DFT results

Experiment gives unstrained SnO (P4/nmm) a smallest direct gap of 2.5 eV. Within HSE06@PBE, orthorhombic SnO (#31) (sheared by +5.4% between the [001] and [100] axes) is found to have a theoretical smallest direct gap of 2.554 eV.
Experimentally, CdS (F-43m) has a band gap of 2.42 eV (sphalerite, 298 K). zinc-blende CdS was studied in GW (G₀W₀@PBE), where its theoretical band gap equals 2.21 eV.
Within rev-vdW-DF2, trigonal VReSe₄ (#164) (external pressure of 0.5 GPa) is found to have a density of states within about 0.4 eV of the Fermi level of 0.685 states/eV per atom, a spin polarisation near the Fermi level of -7.18 % and a largest spin moment on one atom of 0.727 μB.
Within PBEsol, monoclinic HfTi₂NiSi₄ (#6) is found to have a lattice constant a of 4.960 Å, a lattice constant b of 3.815 Å, a lattice constant c of 6.218 Å, a density of 6.407 g/cm³, a mean distance to the nearest neighbour of 2.450 Å and a β of the conventional cell of 101.2 °.
Within WC, monoclinic CdAl₄O₇ (#15) (+1.2% strain applied along the [100] axis) is found to have a theoretical band gap of 3.10 eV.
Within PBE, an isolated sheet of ZrSnSe₄ (in-plane strain: -1.5%, biaxial) is found to have an energy relative to the unstrained cell of 4.441 meV/atom and a mean in-plane stress, positive in tension of -1.122 N/m.
Within r²SCAN, cubic Ba₂ZrSnO₆ (#225) (remark: doubtful) is found to have a hole mass (harmonic mean over directions) of 1.229 m_e.
Within r²SCAN, CrPb (P63/mmc) (on the lattice of CrSb) is found to have a theoretical band gap of 0.00 eV.
Within PET-OMat-S (machine-learned potential), Mn6PtAl2 (P-62m) is found to have a volume of 13.3 Å³ per atom.
Within PET-OMat-S (machine-learned potential), RuNiAl2 (P4/mmm) (+0.8% uniaxial strain along [001]) is found to have an energy relative to the unstrained cell of 0.611 meV/atom and a uniaxial stress, positive in tension of 1.809 GPa.
rock-salt ZrC (#225) was studied in PBE, where its theoretical band gap equals 0.00 eV.
low-temperature tetragonal Pr₂NiO₄ was studied in PBE+U (remark: 4f levels left out), where its theoretical gap between filled and empty bands at the mesh's k-points, which can be wider than the band gap (0 if under 0.1 eV) equals 2.66 eV.
monoclinic RuCoIr₂Si₈ (#10) was studied in PET-OMat-S (machine-learned potential), where its shear modulus (Hill average) equals 46.78 GPa and its Young's modulus (Hill average) equals 128.4 GPa.
In the lab, TiB2 (P6/mmm) at ambient pressure shows a volume of 8.55 Å³/atom (diffraction). TiB2 (P6/mmm) (at 16 GPa) was studied in MS2, where its volume equals 8.0 Å³ per atom.
Experimentally, PdPb2 (I4/mcm) at ambient pressure has a volume of 22.95 Å³/atom (diffraction). Within EAM (force field), tetragonal PdPb₂ (#140) (external pressure of 1.5 GPa) (remark: doubtful: it relaxed to a cell whose proportions differ from the given one's by over 8%) is found to have a volume of 24.5 Å³ per atom.
An isolated sheet of Bi₂S₃ was studied in PBE, where its lowest optical phonon at the zone centre (negative if imaginary) equals 38.82 cm⁻¹.
La2BiInO6 (P-6m2) was studied in MACE-MPA-0 (machine-learned potential), where its lowest optical phonon at the zone centre (negative if imaginary) equals -36.40 cm⁻¹.
InBAl2P4 (Pmm2) was studied in HSE06@PBE, where its theoretical band gap equals 1.28 eV.
Within PET-OMAD-S (machine-learned potential), orthorhombic Ga₃BP₃Sb (#25) is found to have a formation energy of -0.15 eV per atom.
When AuCd (Pm-3m) is measured, the volume is 18.30 Å³/atom (diffraction). Within revPBE, hexagonal AuCd (#187) is found to have a volume of 20.0 Å³ per atom.
triclinic ordered Cd₀.₅Zn₀.₅PtF₆ (#2) was studied in PET-MAD-S 1.6 (machine-learned potential), where its volume equals 12.9 Å³ per atom.
Within MACE-MPA-0 (machine-learned potential), tetragonal PbMoO₂S (#123) (remark: without LO-TO splitting) is found to have a highest zone-center phonon of 367 cm⁻¹.
cubic CeB₆ (#221) (+1% [111] uniaxial strain, lateral dimensions fixed) was studied in PBE (remark: doubtful), where its density of states within about 0.2 eV of the Fermi level equals 0.769 states/eV per atom and its spin polarisation near the Fermi level equals 69.55 %.
orthorhombic ordered AlP₀.₆As₀.₄ (#44) was studied in GFN1-xTB (tight binding), where its bulk modulus equals 69 GPa.
tetragonal BaSr₂Ti₃O₉ (#123) ((001) biaxial strain, ε = +0.8%) was studied in r²SCAN, where its theoretical smallest direct gap equals 2.497 eV.
InAl3P4 (R3m) was studied in PBE, where its electron effective mass equals 0.35 electron masses.
CuPt-ordered InGaP2 (R3m) (+3% biaxial strain in the (0001) plane) was studied in PBEsol, where its lattice constant a equals 4.119 Å, its lattice constant c equals 19.37 Å, its density equals 4.313 g/cm³, its mean distance to the nearest neighbour equals 2.428 Å, its shortest distance from In to its first shell of neighbours equals 2.533 Å and its longest distance from In to its first shell of neighbours equals 2.549 Å.
tetragonal Zn₄CI₄ (#139) was studied in PBE (remark: doubtful: it includes the strain energy of another functional's geometry), where its formation energy equals 0.36 eV per atom.
orthorhombic LaTe₃ (#63) (+2% strain applied along the [010] axis) was studied in LDA, where its volume equals 31.7 Å³ per atom.
Within PBE, Sc3InN4 (C2/m) (-0.75% uniaxial strain along [001]) is found to have a hole mass (harmonic mean over directions) of 0.528 m_e, an energy relative to the unstrained cell of 0.704 meV/atom and a uniaxial stress, positive in tension of -2.538 GPa.
Within PBE, tetragonal Sr₂NbSnO₆ (#123) is found to have a theoretical band gap of 0.00 eV.
As measured, (In0.25Ga0.75)2O3 (alloy) has a band gap of 4.55 eV (PLD film). Within HSE06@PBE, InGa3O6 (R3) is found to have a theoretical band gap of 3.78 eV.